1. LaCuO<sub>2</sub> (P6<sub>3</sub>/mmc, hexagonal): WC formation energy -2.4 eV atom⁻¹
2. anticotunnite Na<sub>2</sub>S: BEEF-vdW formation energy -1.1 eV atom⁻¹ [expt.: Na2S (Fm-3m): formation enthalpy -365 kJ/mol (298 K, thermochemical tables)]
3. La<sub>3</sub>Se<sub>2</sub>SF<sub>3</sub> (R32, rhombohedral): DFT (r2SCAN) hole conductivity effective mass (directional harmonic mean) 0.614 m_0
4. Sr<sub>3</sub>Ga<sub>2</sub>As<sub>4</sub> (C2/m, monoclinic): PET-OMAD-S (machine-learned potential) Hill-averaged shear modulus G<sub>H</sub> 14.38 GPa, E<sub>VRH</sub> 38.22 GPa, Hill-averaged Poisson ratio 0.329, longitudinal sound velocity v<sub>l</sub> (polycrystalline) 3.339 km s⁻¹, S-wave velocity of the polycrystalline material 1.686 km s⁻¹, Debye temperature Θ<sub>D</sub> from the average sound velocity 190.9 K
5. Co<sub>3</sub>NiFe<sub>4</sub> (Im-3m, cubic): HSEsol average volume per atom 12 Å³/atom
6. delafossite AgAlO2 (R-3m), +1.6% biaxial strain in the (0001) plane, other dimensions held: DFT-PBEsol E<sub>strained</sub> − E<sub>unstrained</sub> 6.045 meV/atom, average in-plane stress (tensile positive) 5.741 GPa
7. TiGeO<sub>4</sub> (Cmmm, orthorhombic), +1.5% uniaxial strain parallel to [001]: DFT-PBEsol (remark: without LO-TO splitting) highest phonon wavenumber at q = 0 (without LO–TO splitting) 804 cm^-1
8. AgAs₂Ca₂Cu (P6̄m2): SevenNet-0 (machine-learned potential) Hill-averaged shear modulus G<sub>H</sub> 21.97 GPa, E<sub>VRH</sub> 58.85 GPa, C11 118.9 GPa, C12 77.86 GPa, C13 35.97 GPa, C33 63.93 GPa